Task: estimate the PBEsol result for orthorhombic Cu<sub>2</sub>GeS<sub>2</sub>Se (space group Imm2, orthorhombic).
Answer: density of states within about 0.2 eV of the Fermi level 0.064 states/eV per atom, shear modulus (Hill average) 33.52 GPa, Young's modulus (Hill average) 88.38 GPa, Poisson's ratio (Hill average) 0.318, longitudinal speed of sound in a polycrystal 5.011 km/s and transverse speed of sound in a polycrystal 2.587 km/s

Task: estimate the r2SCAN result for YAu2Ge2 (space group I4/mmm) (at 6 GPa).
Answer: volume 18.8 Å³ per atom

Q: What does PET-OMat-S (machine-learned potential) give for tetragonal Ta<sub>2</sub>Si<sub>3</sub>C<sub>4</sub>Ge (space group I-4m2, tetragonal) (-3% biaxial strain in the (110) plane)?
A: The volume is 13.5 Å³ per atom.

Q: What does PBEsol give for orthorhombic TaV<sub>3</sub>Nb<sub>2</sub>Ru<sub>2</sub> (space group Fmmm, orthorhombic)?
A: The bulk modulus is 232 GPa.

Task: estimate the vdW-DF3-opt2 result for NaGaO2 (space group R-3m) (+3% biaxial strain in the (0001) plane).
Answer: volume 10.9 Å³ per atom
When unstrained NaGaO2 (Pna21) is measured, the volume is 13.12 Å³/atom (diffraction).

Q: What does HSEsol+SOC give for orthorhombic BaCaSn<sub>2</sub>O<sub>6</sub> (space group Imm2, orthorhombic)?
A: The calculated band gap is 3.23 eV.

Task: estimate the vdW-DF-cx result for CsIrS2 (space group R-3m, rhombohedral).
Answer: lowest optical phonon at the zone centre (negative if imaginary) 67.95 cm⁻¹

Q: What does r2SCAN give for ZnGaSbTe (space group R3m) (remark: without LO-TO splitting)?
A: The highest zone-center phonon is 224 cm⁻¹.

Q: What does AM05 give for orthorhombic Sn<sub>2</sub>Si<sub>2</sub>CGe<sub>3</sub> (space group Pmm2, orthorhombic)?
A: The density of states within about 0.2 eV of the Fermi level is 0.151 states/eV per atom.

Q: What does PET-OMat-S (machine-learned potential) give for monoclinic InBPSb (space group P2<sub>1</sub>/m, monoclinic)?
A: The volume is 22.2 Å³ per atom.

Task: estimate the PBEsol result for BaMgZrSe4 (space group P4/nbm).
Answer: volume 31.0 Å³ per atom

Q: What does PET-OMAD-S (machine-learned potential) give for tetragonal BaZnAsF (space group P4/nmm, tetragonal)?
A: The volume is 20.8 Å³ per atom.

Task: estimate the optB86b-vdW result for rhombohedral Mg<sub>4</sub>SnS<sub>4</sub>Te (space group R3m, rhombohedral).
Answer: hole mass (harmonic mean over directions) 0.414 m_e

Task: estimate the PBEsol result for cubic Sr<sub>2</sub>Sn (space group Fm-3m, cubic) (at 4 GPa).
Answer: volume 36.7 Å³ per atom
Experimentally, Sr2Sn (Pnma) at ambient pressure has a volume of 37.94 Å³/atom (diffraction).

Task: estimate the HSE12 result for rhombohedral SrMgNiGa (space group R3m, rhombohedral).
Answer: density of states within about 0.2 eV of the Fermi level 0.411 states/eV per atom and mean Fermi velocity 6.827 10⁵ m/s

Q: What does r2SCAN give for trigonal LaY<sub>2</sub>LuO<sub>6</sub> (space group P3m1, trigonal) (remark: doubtful)?
A: The electron effective mass is 1.74 electron masses.